{"formula": "TiCrS2", "sg": "P-3m1", "case": "(10-10) slab, film thickness 5.9 Å", "xc": "PET-OMat-S (machine-learned potential)", "surface energy [J/m^2]": 0.58}
{"formula": "PdNiGeSi", "sg": "Pmc2_1", "xc": "PET-OMat-S (machine-learned potential)", "mean atomic volume [Å³ per atom]": 14.4}
{"formula": "AlNbCSi", "sg": "R3m", "case": "Al_Si⁰ defect, 28-atom supercell, elemental reference states", "xc": "DFT-LDA", "remark": "doubtful: it includes the strain energy of another functional's geometry", "ΔEf [eV]": 0.03}
{"formula": "CaMgSi", "sg": "Pnma", "case": "neutral Mg vacancy, 24-atom cell, from the pure elements", "xc": "PBE+D3", "remark": "doubtful: it includes the strain energy of another functional's geometry", "ΔEf [eV]": 2.03}
{"formula": "GeSiO4", "sg": "P-42_1m", "case": "Sb_Ge defect, 1 in every 4 substituted", "xc": "MACE-MPA-0 (machine-learned potential)", "substitutional energy [eV]": 2.07}
{"formula": "HfZrB4", "sg": "Immm", "xc": "PET-MAD-S 1.6 (machine-learned potential)", "ΔHf [eV per atom]": -1.08}
{"formula": "AuIn2", "sg": "Fm-3m", "case": "(111) surface, 15.5 Å film", "xc": "DFT-LDA", "work function [eV]": 4.22}
{"formula": "Al7As4Sb3", "sg": "R3m", "case": "v_Al⁰ defect (site 2 of 7), simulation box of 42 atoms", "xc": "PBE+D3(BJ)", "remark": "doubtful", "net spin magnetization integrated over the cell [μB]": 0.002, "maximum local spin moment [μB]": 0.000}
{"formula": "alpha-germanium(II) selenide", "sg": "Pnma", "case": "two-dimensional crystal, 2L", "lab value": "GeSe (Pnma): electron affinity 4.27 eV (ionisation energy less the band gap)", "xc": "rev-vdW-DF2", "E_vac − E_CBM [eV]": 3.70}
{"formula": "ZrTe2 (zirconium(IV) telluride)", "sg": "P-3m1", "case": "two-dimensional crystal, 1 layer thick", "xc": "PBE+D3(BJ)", "⟨dNN⟩ [angstrom]": 2.892, "distance between the outermost atomic planes [angstrom]": 3.669, "a-axis lattice constant [angstrom]": 3.873}
{"formula": "SnGe", "sg": "P3m1", "case": "(11-20) surface, 6.5 Å film, hydrogen-capped", "xc": "GGA-PBEsol", "ionisation energy [eV]": 4.63}
{"formula": "HfSn2GeSi2N8", "sg": "Pm", "xc": "GGA-PBEsol", "mean atomic volume [Å³ per atom]": 13.5}
{"formula": "Sn3SiS8", "case": "v_S⁰ defect (site 2 of 3) in a sheet, simulation box of 24 atoms", "xc": "rev-vdW-DF2", "remark": "doubtful", "E_vac − E_CBM [eV]": 5.57}
{"formula": "WPt3", "sg": "I4/mmm", "xc": "r²SCAN", "DOS within ~0.4 eV of EF [states/eV per atom]": 0.626}
{"formula": "WAl5", "sg": "P6322", "xc": "revTPSS", "DOS within ~0.4 eV of EF [states/eV per atom]": 0.186}
{"formula": "KLiTa2O6", "sg": "Pmm2", "xc": "GGA-PBEsol", "mean atomic volume [Å³ per atom]": 12.5}